When NdAlGe (space group I41md) is calculated with rVV10, the lattice parameter along the a axis is 4.304 angstrom and the unit-cell parameter c is 14.794 angstrom. Measurements on NdAlGe (I41md) find a = 4.231, c = 14.636 Å (tetragonal LaPtSi type, 173 K, single crystal x-ray diffraction).

When calcium boride (space group Pm-3m, #221) is calculated with LAK, the V/N is 10.2 A^3/atom. Experiment gives it a volume of 10.21 Å³/atom (diffraction).

When body-centered tetragonal indium metal is calculated with MS2, the lattice parameter along the a axis is 3.190 angstrom and the unit-cell parameter c is 5.017 angstrom. Experimentally, it has a = 4.594 Å (face-centred tetragonal, face-centred tetragonal cell).

When ZnSO₄·7H₂O (space group P2₁2₁2₁, #19) is calculated with PBE, the lattice parameter along the a axis is 6.792 angstrom, the length of lattice vector b is 11.998 angstrom and the unit-cell parameter c is 12.267 angstrom.

When BiCu₃O₂(SeO₃)₂Cl francisite is calculated with RPBE, the high-frequency relative permittivity is 6.02.

When demicheleite-(Cl) (bismuth thiochloride) (structure relaxed with r2SCAN+rVV10) is calculated with G0W0 from r²SCAN, the calculated minimum vertical gap between the valence and conduction bands is 2.96 eV. Measurements on BiSCl (Pnma) find a band gap of 1.89 eV (SbSI type).

We ran PBE0 on rhombohedral Bi (space group R-3m) and found that its bulk elastic modulus is 31 GPa. Experiment gives Bi (R-3m) a bulk modulus of 33 GPa (298 K).

When NaBa₄Sb₃O₁₂ (space group Im-3m, #229) is calculated with HSEsol, the ΔHf is -2.28 eV per atom.

We ran RPBE on rock-salt lithium bromide and found that its ΔHf is -1.49 eV per atom. Experiment gives LiBr (Fm-3m) a formation enthalpy of -350.2 kJ/mol (298 K, thermochemical tables).

When La₄Cu₆MnS₁₀ (space group P-1, #2) is calculated with BLYP, the lattice parameter along the a axis is 6.798 angstrom, the length of lattice vector b is 7.500 angstrom, the unit-cell parameter c is 9.060 angstrom, the interaxial angle alpha is 83.90 °, the unit-cell angle β is 74.71 ° and the lattice angle γ is 89.14 °.

We ran rev-vdW-DF2 on spinel cadmium selenochromite (space group Fd-3m, #227) and found that its effective isotropic shear modulus μ is 24.1 GPa, its orientation-averaged Young's modulus is 65.0 GPa, its ν (polycrystalline) is 0.346, its elastic stiffness constant C11 is 91.1 GPa, its elastic stiffness constant C12 is 60.2 GPa and its elastic stiffness constant C13 is 60.2 GPa.

We ran r²SCAN+D3 on CaFeSi₂O₆ hedenbergite and found that its spin moment at the Fe site is 3.43 Bohr magnetons.

We ran revPBE on zirconium nickel stannide half-Heusler and found that its effective isotropic shear modulus μ is 70.6 GPa, its orientation-averaged Young's modulus is 176 GPa, its ν (polycrystalline) is 0.247, its elastic stiffness constant C11 is 222 GPa, its elastic stiffness constant C12 is 63.1 GPa and its elastic stiffness constant C13 is 63.1 GPa. As measured, it has a shear modulus of 85 GPa (half-Heusler, isotropic polycrystal, printed as c44, RUS), a Young's modulus of 241.1 GPa (half-Heusler, polycrystal, nanoindentation) and a Poisson's ratio of 0.262 (half-Heusler, polycrystal, RUS).

We ran revPBE on Bi2Mo3O12 (space group P21/c) (remark: of the electrons alone, at long wavelengths) and found that its refractive index (RI) is 1.83 and its double refraction is 0.103.

When trigonal dilithium hexafluorozirconate is calculated with vdW-DF2, the ΔHf is -3.75 eV per atom.

We ran r²SCAN+D3 on europium orthophosphate (space group P2₁/c, #14) and found that its spin moment at the Eu site is 6.00 Bohr magnetons.

When rhodochrosite (manganous carbonate) (space group R-3c, #167) is calculated with vdW-DF-cx, the elastic stiffness constant C33 is 119 GPa, the elastic stiffness constant C44 is 40.7 GPa and the elastic stiffness constant C66 is 59.0 GPa. As measured, it has a C33 of 133 GPa (Brillouin scattering), a C44 of 44.5 GPa (Brillouin scattering) and a C66 of 66 GPa (Brillouin scattering).

When half-Heusler lithium zinc nitride (r2SCAN-optimized structure) is calculated with r²SCANh, the calculated minimum vertical gap between the valence and conduction bands is 1.75 eV. When LiZnN (F-43m) is measured, the band gap is 1.91 eV (at an unstated temperature).

When cubic double perovskite Ba₂YbTaO₆ is calculated with PBE, the lattice parameter along the a axis is 8.469 angstrom. Measurements on it find a = 8.39 Å (diffraction).

When orthorhombic silicon monophosphide is calculated with r²SCAN+rVV10, the ΔHf is -0.17 eV per atom. Measurements on it find a formation enthalpy of -62 kJ/mol (298 K, relative to white phosphorus).

We ran B3LYP on beta-K2SO4-type thallous selenate (remark: it relaxed far from the starting structure) and found that its calculated VBM–CBM gap is 5.14 eV.

We ran LDA on zinc chromite (space group Fd-3m, #227) and found that its highest Γ phonon frequency (with NAC) is 692 1/cm.

We ran vdW-DF3-opt2 on Li₃NiCoMnO₆ (space group C2, #5) and found that its spin moment at the Ni site is 1.41 Bohr magnetons and its spin moment at the Mn site is 2.40 Bohr magnetons.

When defect stannite HgIn₂Te₄ is calculated with r2SCAN, the lattice parameter along the a axis is 6.266 angstrom and the unit-cell parameter c is 12.840 angstrom. Experiment gives it a = 6.186, c = 12.37 Å (defect stannite).